First-principles data

We ran r²SCAN+SOC on Pd4Sr2P3Sb (space group P-4m2, tetragonal) and found that its density of electronic states g(E) within roughly 0.4 eV on either side of the Fermi level is 0.466 states/eV per atom.
When the (010) surface of iridium monosilicide (space group P2_1/c, monoclinic) (15.9 Å thick film) is calculated with BEEF-vdW, the WF is 4.96 eV. In experiments on IrSi (Pnma), the work function is 5.08 eV (photoemission in UHV).
When the (001) surface of Sn2Pd3Au2 (space group C2/m, monoclinic) (19.6 Å thick film) is calculated with HSE06, the calculated bandgap energy is 0.00 eV.
We ran r²SCAN+D3(BJ) on the In_{Ge} defect (site 1 of 2) in germanium disulphide (space group Fdd2, orthorhombic) (1 of 12 replaced) and found that its total magnetization of the cell is 0.997 μB and its largest on-site spin moment is 0.099 μB.
We ran PBEsol on a neutral Ru-on-Te antisite in RuSeTe (space group P213) (24-atom cell) and found that its total magnetization of the cell is 1.985 μB and its largest on-site spin moment is 0.946 μB.
We ran LDA on the (11-20) surface of Ag2CaSe2 (space group P-3m1, trigonal) (4.3 Å thick film) and found that its ionization potential is 5.10 eV.
We ran HSE06 on the V_{Mo}⁰ defect (site 2 of 3) in CrMo3Ta2C6 (space group P3m1, trigonal) (vs. pure elements, 48 atoms/cell) (remark: doubtful: it includes the strain energy of another functional's geometry) and found that its defect formation enthalpy ΔH_f is 6.60 eV.
When the (010) surface of VHfO4 (space group P2/c, monoclinic) (15.3 Å thick film) is calculated with HSE06, the net spin moment is 0.17 μ_B/atom.